When Y3IrCuNiAl3 in P-62m is calculated with DFT-HSE06 (remark: doubtful: it includes the strain energy of another functional's geometry), the total-energy difference E − E(ordered P6̄) is -3.570 meV atom⁻¹.
We ran MS2 on BaPb3 in R-3m (+1.6% biaxial strain in the (0001) plane) and found that its DOS within ~0.4 eV of E_F is 0.507 states/eV per atom.
We ran PBEsol+D3 on C₁₀Br₂₂ in P1̄, #2 (-0.8% biaxial strain in the (100) plane) and found that its calculated band-gap energy is 0.0 eV.
When Pt₅Ni₃ intermetallic in Cmmm, #65 (spins alternating (100) planes) is calculated with DFT-PBEsol, the DOS within ~0.4 eV of E_F is 1.748 states/eV per atom, the largest local spin magnetic moment μ_spin is 0.330 Bohr magnetons and the E − E(FM start) is 33.86 meV per Ni atom.
We ran PBEsol+D3(BJ) on Hg2CdTe3 in P-3m1 and found that its volume per atom is 26 Å^3/atom.
We ran DFT-HSE06 on the titanium tantalum thallium carbide Ti₃TaTl₂C₂ in P3m1, #156 (at 6 GPa) and found that its volume per atom is 15 Å^3/atom.
When the yttrium silver selenide YAgSe₂ in R3̄m, #166 is calculated with LAK, the volume per atom is 26 Å^3/atom.
When neptunium(III) chloride in P6₃/m, #176 (+0.5% uniaxial strain along [0001]) is calculated with MS0 (remark: doubtful: the run may have ended in a false, metastable or unconverged electronic or spin state), the calculated band-gap energy is 0.0 eV.
We ran mBEEF on gadolinium ditelluride in P4/nmm, #129 (+1% uniaxial strain along [001]) and found that its calculated band-gap energy is 0.0 eV.
We ran r2SCAN+rVV10 on C₂₀H₁₆Cl₄Cu₄As₄ in P1̄, #2 (remark: doubtful) and found that its average electron effective mass is 4.22 m₀.
When AgAsF₄ in P4/mmm, #123 is calculated with PET-MAD-S 1.6+D3(BJ) (machine-learned potential), the formation energy is -1.6 eV atom⁻¹.
We ran DFT (LDA) on VWSTe₃ in P3m1, #156 (spins alternating (0001) planes) and found that its DOS within ~0.4 eV of E_F is 0.466 states/eV per atom and its largest local spin magnetic moment μ_spin is 0.580 Bohr magnetons.
When KB2SbO6 (Cc) is measured, the volume is 12.15 Å³/atom (293 K, diffraction). We ran SCAN on KB₂SbO₆ in R3̄, #148 and found that its volume per atom is 12 Å^3/atom.
When HfZrS3Se in Pm is calculated with vdW-DF2, the volume per atom is 26 Å^3/atom.
When Sr₂Ni₆Sn intermetallic in C2/m, #12 (-0.5% uniaxial strain along [100]) is calculated with DFT-PBEsol, the DOS within ~0.2 eV of E_F is 0.864 states/eV per atom, the E(ε) − E(0) is 0.069 meV atom⁻¹ and the σ (uniaxial, tension positive) is -0.366 GPa.
We ran DFT (LDA) on FeTi₄C₂N₃ in R3m, #160 (remark: doubtful: it includes the strain energy of another functional's geometry) and found that its formation energy is -1.5 eV atom⁻¹.